Computed values

According to DFT-LDA, ZnPt4Fe (P4/mmm, #123) (-3% biaxial strain in the (001) plane) has a computed band gap of 0.00 eV. At the DFT (PBEsol) level, Pd3Tl2Se4 (Fmmm, #69) shows a computed band gap of 0.00 eV. According to WC, NiRuW2 (P4/mmm, #123) has a computed band gap of 0.00 eV. According to r2SCAN-L, silane (C2/c, #15) (at 2 GPa) has a computed band gap of 5.34 eV. According to HSE06 hybrid DFT, InScS2 (R3m, #160) (at 3 GPa) has a computed band gap of 0.65 eV. When BaTi2O5 (C2) is measured, the optical gap is 3.4 eV (roughly, at an unstated temperature, from the optical absorption edge, on a single crystal). According to HSE06 hybrid DFT, barium dititanate (Pnma, #62) (+1.6% uniaxial strain along [010], other dimensions held) has a computed band gap of 4.43 eV. According to DD-RSH-CAM, MgAgAs-type PtTiGe has a computed band gap of 1.42 eV. At the rev-vdW-DF2 level, SnCdPbS3 (P3m1, #156) shows a computed band gap of 0.40 eV. According to DFT (PBEsol), NiMg2 (I4/mcm, #140) has a computed band gap of 0.00 eV. According to HSE06+D3(BJ), C3H6N8 (P-1) has a computed band gap of 5.31 eV. According to DD-RSH-CAM, GaAl3Ca2Se8 (Pm, #6) has a computed band gap of 3.99 eV. According to evGW0@PBEsol, C6H10Se6 (C2, #5) (at 6 GPa) has a computed band gap of 2.01 eV. At the HSE06 hybrid DFT level, Pd2HfCd (Fm-3m, #225) shows a computed band gap of 0.00 eV. At the HSE06 hybrid DFT level, Ti4O5 (I4/m) (+3% uniaxial strain along [001]) shows a computed band gap of 0.00 eV. As measured, unstrained Ca3SiO (Imma) has a band gap of 0.87 eV (powder, diffuse reflectance). According to DFT (PBEsol), Ca3SiO (Imma, #74) (+2% uniaxial strain along [100], other dimensions held) has a computed band gap of 0.00 eV. At the optPBE-vdW level, C6H11Cl3O2 (P2_1/c, #14) (at 4 GPa) shows a computed band gap of 5.21 eV. At the TM level, BeHg2SeTe2 (P3m1, #156) shows a computed band gap of 0.00 eV. According to HSE06 hybrid DFT, SnCu3Pt4 (I4/mmm, #139) has a computed band gap of 0.00 eV. At the DFT (PBEsol) level, Sc4Sb2PTe (P4/mmm, #123) shows a computed band gap of 0.00 eV. At the r2SCAN meta-GGA level, Ag2CuAl5 (Cmmm) shows a computed band gap of 0.00 eV. According to HSE06 hybrid DFT, FeRuCaP2 (I-4m2, #119) (on the lattice of SrRuFeP2) has a computed band gap of 0.00 eV. Experiment gives unstrained YFe2Ge2 (I4/mmm) a band gap of 0 eV (a metal, no gap). At the MGGAC level, YFe2Ge2 (I4/mmm) (on the lattice of YPt2Ge2) shows a computed band gap of 0.00 eV. According to OFR2, TaGaPb4O8 (Cmmm, #65) (at 2 GPa) has a computed band gap of 1.78 eV. At the LDA (VWN) level, ReUB3 (P6_3/mmc, #194) shows a computed band gap of 0.00 eV. In experiments on Se (P3121), the band gap is 1.8 eV (0 K). According to HSEsol, selenium (C2/c, #15) has a computed band gap of 1.18 eV. At the r2SCAN meta-GGA level, PtRu7 (P-6m2, #187) shows a computed band gap of 0.00 eV. When MgGeO3 (Pbca) is measured, the optical gap is 5.68 eV (polycrystal, 295 K, diffuse reflectance). At the MN15-L level, post-perovskite magnesium metagermanate shows a computed band gap of 4.04 eV. At the SCAN+rVV10 level, ZnCdMg2S4 (P3m1, #156) (P3m1 order with 10% unlike pairs) shows a computed band gap of 2.35 eV. According to HSE06@PBE, an atomically thin sheet of tin monosulfide (on the lattice of SnSe) has a computed band gap of 1.97 eV. At the mBEEF level, BaLaFeRuO6 (I-4) shows a computed band gap of 0.00 eV. According to HSE06 hybrid DFT, PdFeSb (P4/nmm, #129) (spins parallel) has a computed band gap of 0.00 eV. As measured, TeO3 (R-3c) at ambient pressure has a band gap of 3.1 eV (reanalysis of a published diffuse reflectance spectrum). According to HSE06+D3(BJ), tellurium trioxide (P-42_1c, #114) (at 2 GPa) has a computed band gap of 1.85 eV.